First-principles data

DFT (LDA) predicts that YScV2O8 [I-4] has a cell volume per atom of 10.6 Å³/atom.
As measured, CsLaS2O8 (P21/c) has a volume of 15.53 Å³/atom (diffraction). SevenNet-0 (machine-learned potential) gives CsLaS2O8 [P-3m1] a cell volume per atom of 20.4 Å³/atom.
DFT-PBEsol predicts that Cr2La2O3S2 [I4/mmm] (remark: not the ground state) has a cell volume per atom of 14.8 Å³/atom.
r2SCAN+D3(BJ) predicts that Cu3Ti [Fm-3m] has a cell volume per atom of 12.3 Å³/atom.
DFT-r2SCAN predicts that Cu2Zr3 [I4/mmm] has a cell volume per atom of 18.5 Å³/atom.
MACE-MPA-0 (machine-learned potential) predicts that Cl5K2OW [I4mm] has a cell volume per atom of 28.9 Å³/atom.
DFT-r2SCAN gives AuHg4Zr [P6/mmm] a cell volume per atom of 21.0 Å³/atom.
DFT-PBEsol predicts that NbW2 [Cmmm] has a cell volume per atom of 16.2 Å³/atom.
r2SCAN+rVV10 predicts that SrNiTeO6 [P312] (+2.4% biaxial strain in the (0001) plane) has a cell volume per atom of 13.4 Å³/atom.
DFT-HSE06 gives CaIn4La [Imm2] (-1% uniaxial strain along [100]) a cell volume per atom of 27.9 Å³/atom.
When unstrained InSb (F-43m) is measured, the volume is 33.85 Å³/atom (diffraction). SCAN gives zinc-blende InSb [F-43m] (+1.2% uniaxial strain along [110]) a cell volume per atom of 34.9 Å³/atom.
DFT-r2SCAN gives AgInO5S [C2/c] a cell volume per atom of 13.3 Å³/atom.
r2SCAN+rVV10 predicts that Co4ScZr [F-43m] has a cell volume per atom of 13.0 Å³/atom.
DFT-PBEsol gives Ga2NbRh3 [P4/mmm] a cell volume per atom of 14.0 Å³/atom.
DFT-PBEsol gives AlCu2 [C2/m] a cell volume per atom of 12.4 Å³/atom.
MS0 predicts that CuGaIrTi [F-43m] has a cell volume per atom of 13.8 Å³/atom.
Measurements on Ag3PS4 (Pmn21) find a volume of 21.32 Å³/atom (diffraction). DFT-r2SCAN predicts that Ag3PS4 [Pmn21] has a cell volume per atom of 21.5 Å³/atom.
When F5V (Pnma) at ambient pressure is measured, the volume is 14.16 Å³/atom (diffraction). rVV10 predicts that F5V [Cc] (at 2 GPa) (remark: doubtful: two programs disagree under rVV10) has a cell volume per atom of 12.7 Å³/atom.
SevenNet-0 (machine-learned potential) predicts that BiNb2O8Sb [I-4] has a cell volume per atom of 13.6 Å³/atom.
PET-OMAD-S (machine-learned potential) gives AlB2GaSb4 [Amm2] a cell volume per atom of 22.9 Å³/atom.
DFT-r2SCAN gives CuTiZr2 [P4/mmm] a cell volume per atom of 18.7 Å³/atom.
DFT-r2SCAN predicts that C3Mo2Ta2 [R3m] has a cell volume per atom of 11.7 Å³/atom.
optB86b-vdW gives Al3SnCu2 [Fmm2] a cell volume per atom of 16.2 Å³/atom.
DFT-r2SCAN predicts that Al9NbTiW [Fmm2] has a cell volume per atom of 15.3 Å³/atom.